First-principles data

| Formula | Space group | Case | observed | Theory | Remark | Result |
|---|---|---|---|---|---|---|
| MgCdZn3O5 | R3m | - | - | DFT (LDA) | - | computed bandgap energy 0.4 eV |
| Ta2NbC3 | Immm | - | - | DFT-PBEsol | - | mass density 12.38 g cm⁻³; mean nearest-neighbour (NN) spacing 2.215 angstrom; lattice parameter a 3.142 angstrom; unit-cell parameter b 4.444 angstrom; lattice constant c 9.429 angstrom; average of the 6 shortest interatomic distances from the Nb site 2.233 angstrom |
| WO3 | P-421m | +0.75% (001) biaxial strain | unstrained WO3 (P21/c): volume 13.22 Å³/atom (diffraction) | DFT-PBE | - | cell volume per atom 14 A^3/atom |
| In6Se7 | P21/m | uniaxial strain ε = -1.6% along [010] | unstrained In6Se7 (P21/m): smallest direct gap 0.81 eV (20 K, microthermoreflectance) | DFT (r2SCAN) | - | computed Eg^dir 0.186 eV |
| GaInB2N4 | Cm | - | - | DFT-PBEsol | - | mass density 5.858 g cm⁻³; mean nearest-neighbour (NN) spacing 1.701 angstrom; lattice parameter a 10.76 angstrom; unit-cell parameter b 2.913 angstrom; lattice constant c 5.247 angstrom; ∠(a, c) of the conventional cell 115.3 degrees |
| VMn2Sn | Fm-3m | - | - | DFT-PBEsol | - | ΔEf -0.1 eV atom⁻¹ |
| Ga4Al4As7Sb | Pm | - | - | DFT-PBEsol | - | lattice parameter a 7.016 angstrom; unit-cell parameter b 4.057 angstrom; lattice constant c 13.43 angstrom; mass density 4.559 g cm⁻³; mean nearest-neighbour (NN) spacing 2.464 angstrom; ∠(a, c) of the conventional cell 100.1 degrees |
| MoAl2 | P4/mmm | +0.75% (001) biaxial strain | - | EAM (force field) | - | strain-induced change in total energy 0.687 meV per atom; mean in-plane normal stress in the tension-positive convention 0.665 GPa |
| rutile TiO2 | P42/mnm | -2.4% (100) biaxial strain | - | PET-OMAD-S (machine-learned potential) | - | strain-induced change in total energy 11.55 meV per atom; mean in-plane normal stress in the tension-positive convention -7.399 GPa |
| InGaO3 | R-3 | -1.2% (0001) biaxial strain | - | GLLB-SC | - | electron effective mass 0.25 m₀ |
| tetragonal HfO2 | - | - | HfO2 (P21/c): volume 11.53 Å³/atom (diffraction) | DFT (r2SCAN) | - | cell volume per atom 11 A^3/atom |
| Ba2HfVS6 | P-3m1 | - | - | DFT-PBE | doubtful | DOS within ~0.2 eV of EF 0.403 states/eV per atom; spin polarization P close to the Fermi level 64.88 %; largest atomic spin magnetic moment 0.652 μ_B |
| CdZnSe2 | P63mc | +3% (0001) biaxial strain | - | DFT (r2SCAN) | - | strain-induced change in total energy 12.97 meV per atom; mean in-plane normal stress in the tension-positive convention 2.719 GPa |
| Y3Sc3GaN7 | R3m | - | - | DFT-PBEsol | doubtful: it includes the strain energy of another functional's geometry | ΔEf -1.7 eV atom⁻¹ |
| Mg4ZrSnO8 | P2/m | +4.5% (001) biaxial strain | - | DFT-PBEsol | - | electron effective mass 0.37 m₀ |
| GeSi2O6 | C222 | +2% biaxial strain in the (100) plane | - | DFT-PBEsol | - | lattice parameter a 5.043 angstrom; unit-cell parameter b 9.229 angstrom; lattice constant c 5.782 angstrom; mass density 2.774 g cm⁻³; mean nearest-neighbour (NN) spacing 1.636 angstrom; d_min(O–first shell) 1.618 angstrom |
| HfZrSi2O8 | C222 | - | - | SevenNet-0+D3(BJ) (machine-learned potential) | - | ΔEf -2.9 eV atom⁻¹ |
| Cu3ZnO4 | Cmmm | - | - | MACE-MPA-0 (machine-learned potential) | - | minimum optical phonon frequency ω_min at the Γ point (imaginary modes negative) -243.7 1/cm |
| Ge2SbAlTe5 | P3m1 | P3m1 chemical order, 40% hetero-pairs | - | DFT (LDA) | - | DOS within ~0.4 eV of EF 0.201 states/eV per atom |
| CsRbAg2F6 | P4/mmm | P4/mmm order with 67% unlike pairs | - | DFT (LDA) | doubtful | total-energy difference E − E(ordered I422) -1.996 meV per atom |
| InAl3As4 | P2/m | P = 2.5 GPa | - | DFT-PBEsol | - | cell volume per atom 19 A^3/atom |
| In2Ga6Te3Se5 | P3m1 | P = 1 GPa | - | r²SCAN+D3(BJ) | - | electron effective mass 0.12 m₀ |
| LaRh3 | R-3m | P = 12 GPa | LaRh3 (PuNi3 type, high-temperature form, R-3m) at ambient pressure: a = 5.326, c = 26.46 Å (X-ray diffraction) | DFT-PBEsol | - | lattice parameter a 5.165 angstrom; lattice constant c 25.79 angstrom; mass density 11.23 g cm⁻³; mean nearest-neighbour (NN) spacing 2.681 angstrom |
| TiSiC2 | P63mc | - | - | PET-MAD-S 1.6 (machine-learned potential) | - | cell volume per atom 12 A^3/atom |
| W4Mo3 | Fmmm | ε_biax = +1% in the (001) plane, all other strains zero | - | vdW-DF-cx | - | DOS within ~0.2 eV of EF 0.539 states/eV per atom |
| TiC | P63mc | - | - | DFT-PBE | doubtful | DOS within ~0.2 eV of EF 0.126 states/eV per atom |
| AlN | - | +2.4% strain along the [0001] axis, no transverse cell relaxation | unstrained AlN (P63mc): electronic permittivity 4.6; unstrained AlN (wurtzite, P63mc): refractive index 2.25 (at 400 nm) | DFT-PBEsol | - | minimum optical phonon frequency ω_min at the Γ point (imaginary modes negative) 231.2 1/cm; mean electronic dielectric constant ε∞ 4.621; static refractive index n(0) averaged over directions 2.150; birefringence Δn (ne − no) 0.062 |
| GeBi3InTe7 | P3m1 | - | - | DFT (r2SCAN) | doubtful: it includes the strain energy of another functional's geometry | ΔEf -0.2 eV atom⁻¹ |
| TiSiCSn | P3m1 | - | - | PET-OMat-S (machine-learned potential) | - | cell volume per atom 18 A^3/atom |
| In2AlSb2As | P3m1 | - | - | PET-OMat-S (machine-learned potential) | - | cell volume per atom 32 A^3/atom |
| Sn2SeTe | R-3m | +3% uniaxial strain along [1-100] | - | DFT-PBE | - | cell volume per atom 31 A^3/atom |
| SnSi3 | Pm | on the lattice of GeSi3 | - | DFT-PBEsol | without LO-TO splitting | top zone-centre optical mode 551 1/cm |